Within PBE, 4H-ZnS ((0001) plane strained biaxially by +2.4%) is found to have a lowest optical-branch frequency at the BZ center (negative for an imaginary mode) of 53.10 1/cm and an average ε∞ of 5.927. In experiments on unstrained ZnS (phase not stated), the electronic permittivity is 5.14 (298 K).
Y6ScAlN8 (C2/m) was studied in SevenNet-0 (machine-learned potential) (remark: without LO-TO splitting), where its highest phonon wavenumber at q = 0 (without LO–TO splitting) equals 609 1/cm.
ZrHfO4 (Pmmn) was studied in revTPSS (remark: doubtful: it includes the strain energy of another functional's geometry), where its formation energy equals -3.49 eV per atom.
Within PBEsol, cubic AlV2O4 (remark: doubtful) is found to have a volume per atom of 9.6 Å³/atom. In experiments on it, the volume is 9.82 Å³/atom (diffraction).
Within GFN1-xTB (tight binding), CuPt-ordered GaAlAs2 (under uniaxial strain of +3% in the [1-100] direction, other dimensions fixed) is found to have a lowest optical-branch frequency at the BZ center (negative for an imaginary mode) of 45.45 1/cm.
Within PET-OMAD-S (machine-learned potential), Y3LiAg2Mg3 (Amm2) (remark: without LO-TO splitting) is found to have a highest phonon wavenumber at q = 0 (without LO–TO splitting) of 322 1/cm.
Within r²SCAN+D4+SOC, NaThCuS3 (Cmcm) (remark: doubtful) is found to have a harmonic average of the effective mass of holes over crystal directions of 1.411 m_0.
Within PBE, Zn2GeSiN4 (P21) (-3% axial strain in the [100] direction) is found to have a longest Ge–X distance (X = first-shell neighbor) of 1.868 angstrom and an average lateral strain of 0.748 %.